DFT results

rev-vdW-DF2 predicts that PdO2 (P63mc) (+0.5% biaxial strain in the (0001) plane) has an energy relative to the unstrained cell of 0.558 meV/atom and a mean in-plane stress, positive in tension of 1.695 GPa. DFT-r2SCAN predicts that Pb$_4$SnSTe$_4$ (R-3m, No. 166) (+1% (10-10) biaxial strain) (remark: without LO-TO splitting) has a top optical phonon of 182 cm⁻¹. DFT-r2SCAN gives TaAgAl (P4/nmm, No. 129) a density of states within about 0.2 eV of the Fermi level of 0.437 states/eV per atom, a Drude plasma energy (mean over directions) of 4.582 eV, a Drude plasma energy (in the basal plane) of 5.435 eV, a Drude plasma energy (along c) of 1.974 eV, a resistivity times mean free path, ρλ (mean over directions) of 14.77 10⁻¹⁶ Ω m² and a resistivity times mean free path, ρλ (in the basal plane) of 10.56 10⁻¹⁶ Ω m². DFT-HSE06 predicts that AgSnGaF6 (P312) (at 10 GPa) has a calculated band gap of 3.6 eV. DFT-HSE06 gives SrAu2SiS3Se (P1) a volume of 26 Å³ per atom. HSEsol gives MgCd$_3$SeTe$_3$ (R3m, No. 160) a calculated smallest direct gap of 1.520 eV. r²SCAN+D3(BJ) predicts that Ba$_2$OsBiO$_6$ (R-3, No. 148) ([1-100] axis strained uniaxially by -1.5%) (remark: not the ground state; doubtful: the cells may differ in a second way, such as a distortion that only some of them made, so their differences needn't come from the stated change) has an energy relative to the unstrained cell of 0.033 meV/atom and a uniaxial stress, positive in tension of -0.323 GPa. rVV10 predicts that HfV$_3$S$_3$Se$_5$ (Pm, No. 6) (at the lattice parameters of HfPt$_3$S$_3$Se$_5$) has a net moment of 0.3 μB per atom. DFT-PBEsol predicts that W$_2$NiPt (Pmmm, No. 47) has a density of states within about 0.2 eV of the Fermi level of 0.762 states/eV per atom, a mean Fermi velocity of 3.644 10⁵ m/s, a shear modulus (Hill average) of 109.7 GPa, a Young's modulus (Hill average) of 293.6 GPa, a Drude plasma energy (mean over directions) of 5.227 eV and a resistivity times mean free path, ρλ (mean over directions) of 9.353 10⁻¹⁶ Ω m². SOGGA predicts that CaPdAgZn (R3m, No. 160) has an energy of formation of -0.3 eV per atom. HSE06+D3(BJ) predicts that 1T-hafnium disulfide (P-3m1, No. 164) (under 3 GPa pressure) has a calculated smallest direct gap of 2.598 eV. optB88-vdW gives TiSnPt$_2$Se$_8$ (P2/m, No. 10) an energy of formation of -0.5 eV per atom. DFT-PBEsol gives Mg3BN3 (P4/mmm) an elastic constant C33 of 267.3 GPa, an elastic constant C44 of 20.64 GPa, a Poisson's ratio (Hill average) of 0.313, a longitudinal speed of sound in a polycrystal of 8.175 km/s, a transverse speed of sound in a polycrystal of 4.264 km/s and an elastic Debye temperature of 645.0 K. DFT-HSE06 gives Au$_3$Zn (I4/mmm, No. 139) a volume of 17 Å³ per atom. When Au3Zn (Cmce) is measured, the volume is 16.26 Å³/atom (diffraction). MS-B86bl predicts that ordered PbS<sub>0.25</sub>Se<sub>0.25</sub>Te<sub>0.5</sub> (Pmm2) (remark: doubtful) has a mean electron mass of 0.15 electron masses. DFT-r2SCAN predicts that In$_2$AlGaSe$_6$ (P1, No. 1) has a mean electron mass of 0.19 electron masses. DFT-r2SCAN gives IrCuAl$_2$ (Fm-3m, No. 225) a density of states within about 0.2 eV of the Fermi level of 0.345 states/eV per atom, a mean Fermi velocity of 8.534 10⁵ m/s, a Drude plasma energy (mean over directions) of 7.375 eV and a resistivity times mean free path, ρλ (mean over directions) of 8.447 10⁻¹⁶ Ω m². r²SCAN+D4 predicts that Be$_2$Si$_2$PAs$_3$ (C2, No. 5) has an energy of formation of -0.3 eV per atom. DFT-r2SCAN predicts that NaBaAgVSe4 (I-4) has a lattice constant a of 7.309 Å, a lattice constant c of 8.234 Å, a density of 4.795 g/cm³ and a mean distance to the nearest neighbour of 2.591 Å. DFT-PBEsol gives ScInAlN$_3$ (P3m1, No. 156) (remark: without LO-TO splitting) a top optical phonon of 662 cm⁻¹. DFT-r2SCAN predicts that Cd2MgZn3S2Se4 (P1) has a hole mass (harmonic mean over directions) of 0.401 m_e, a highest zone-centre vibration of the computed cell of 348.9 cm⁻¹ and an energy of mixing from CdZn2SSe2 and CdMg2SSe2 in the Imm2 structure of 4.722 meV/atom. DFT-r2SCAN predicts that CoAuIn (Imma) has a density of states within about 0.2 eV of the Fermi level of 0.801 states/eV per atom, a shear modulus (Hill average) of 55.14 GPa, a Young's modulus (Hill average) of 143.9 GPa, a Poisson's ratio (Hill average) of 0.305, a longitudinal speed of sound in a polycrystal of 4.163 km/s and a transverse speed of sound in a polycrystal of 2.204 km/s. r²SCAN+D3(BJ)+SOC predicts that In$_4$SbBi$_3$ (P-43m, No. 215) has a volume of 37 Å³ per atom. PET-MAD-S 1.6 (machine-learned potential) gives potassium dichloroiodate (C2/c, No. 15) a volume of 38 Å³ per atom. When KICl2 (P21/c) is measured, the volume is 33.47 Å³/atom (diffraction). BEEF-vdW predicts that aluminum niobate (F-43m, No. 216) (remark: without LO-TO splitting) has a top optical phonon of 1011 cm⁻¹. DFT-r2SCAN predicts that Cd$_2$HfSnO$_6$ (R3, No. 146) (+3% (0001) biaxial strain) (remark: without LO-TO splitting) has a top optical phonon of 714 cm⁻¹. OFR2 gives MgPtZn (Amm2) (remark: doubtful: it includes the strain energy of another functional's geometry) an energy of formation of -0.6 eV per atom. MACE-MPA-0 (machine-learned potential) predicts that HfNbSi$_2$C$_4$ (P3m1, No. 156) (-2.25% (0001) biaxial strain) has an energy relative to the unstrained cell of 11.71 meV/atom and a mean in-plane stress, positive in tension of -6.574 GPa. DFT-HSE06 gives SrInS$_2$Cl (C2/m, No. 12) (at the lattice parameters of SrBiS$_2$Cl) a calculated smallest direct gap of 2.325 eV. DFT-HSE06 gives PbRuTeO$_6$ (P312, No. 149) (under 5 GPa pressure) a volume of 14 Å³ per atom. DFT-PBEsol gives LaHg$_3$Al (I4mm, No. 107) a lowest optical phonon at the zone centre (negative if imaginary) of 33.84 cm⁻¹. PET-OMAD-S (machine-learned potential) predicts that Rb$_2$ZrCl$_2$I$_4$ (C2/m, No. 12) (+0.5% (001) biaxial strain) has a volume of 37 Å³ per atom.